Simulation summary

Formula	Space group	Case	experiment	Functional	Result
CdAu5Zn2	I4/mmm	-	-	r2SCAN	density of states N(E) averaged over approximately E_F ± 0.2 eV 0.290 states/eV per atom
HgInSb	No. 12	-	-	WC	density of states N(E) averaged over approximately E_F ± 0.2 eV 0.359 states/eV per atom
MgNi₂	No. 62	-	MgNi2 (P63/mmc): volume = 13.29 Å³/atom (diffraction)	HISS	mean atomic volume 12.2 Å^3/atom
BeCdZnSe3	Imm2	-2.4% uniaxial strain along [010]	-	DD-r²SCANH	calculated electronic band gap 2.62 eV
Sr₃In₂O₆	No. 139	-	-	r²SCAN+rVV10	optical transition energy (median) 8.177 eV
NaBi	P63/mmc	-	-	PET-MAD-S 1.6 (machine-learned potential)	mean atomic volume 30.4 Å^3/atom
ordered ScTeCl₀.₅Br₀.₅	No. 8	-	-	revM06	calculated electronic band gap 4.03 eV
ZrCoSi₃	No. 65	-	-	r2SCAN	mean atomic volume 14.8 Å^3/atom